Computed values

## beta-H2CdO2, -1.5% uniaxial strain along [0001]
GW (G0W0 from PBE) results
calculated band gap Eg: 3.23 eV
experimental value: H2CdO2 (P-3m1): band gap = 4.45 eV (nanostructure, 40 nm, optical absorption)

## NaCl-type ScAs
PET-MAD-S 1.6 (machine-learned potential) results
cell volume per atom: 20.6 Å³ per atom
experimental value: volume = 20.39 Å³/atom (diffraction)

## AlS, ultrathin sheet
MACE-MPA-0 (machine-learned potential) results
remark: without LO-TO splitting
highest-frequency Γ mode without LO–TO splitting: 439 cm⁻¹

## orthorhombic Hf3ZrCN3 in #38
PBEsol results
N(E) within ~0.2 eV of EF: 0.280 states/eV per atom

## monoclinic SrZn2N2 in #10
r2SCAN results
cell volume per atom: 14.9 Å³ per atom

## CoPtNi2Al4 in I4/mmm, -1.5% biaxial strain in the (001) plane
PBEsol results
calculated band gap Eg: 0.00 eV

## rhombohedral ScInO3 in #161
LDA results
remark: without LO-TO splitting
highest-frequency Γ mode without LO–TO splitting: 645 cm⁻¹

## Mg2Pb in P-3m1
EAM (force field) results
remark: doubtful: it relaxed to a cell whose proportions differ from the given one's by over 8%
incompressibility: 38 GPa
experimental value: Mg2Pb (Fm-3m): bulk modulus = 38.6 GPa

## Fe4PbSi3 in R3
PBEsol results
magnetic moment per atom: 0.50 μ_B/atom

## trigonal Zn2NCl in #156, +1% biaxial strain in the (0001) plane
SevenNet-0+D3(BJ) (machine-learned potential) results
wavenumber of the lowest-lying optical phonon at the Brillouin zone centre (negative if imaginary): 59.37 cm⁻¹

## tetragonal MnCoNi6 in #123, +0.8% biaxial strain in the (001) plane
MEAM (force field) results
cell volume per atom: 11.2 Å³ per atom

## Co2Ni9ZnO16 in P-4m2
PBE+U results
maximum spin magnetic moment on a single atom: 3.030 μ_B

## trigonal In4GaAlN6 in #156
GFN1-xTB (tight binding) results
elastic stiffness coefficient c44: 26.30 GPa

## tetragonal Ag2PdPbO4 in #119, at 3 GPa
MACE-MPA-0 (machine-learned potential) results
cell volume per atom: 13.7 Å³ per atom

## In2GaP3 in Imm2, +0.8% uniaxial strain along [010]
PBEsol results
cell volume per atom: 23.6 Å³ per atom

## monoclinic ordered CuIn0.75Ga0.25O2 in #10, +3% uniaxial strain along [100]
PET-OMAD-S (machine-learned potential) results
cell volume per atom: 13.1 Å³ per atom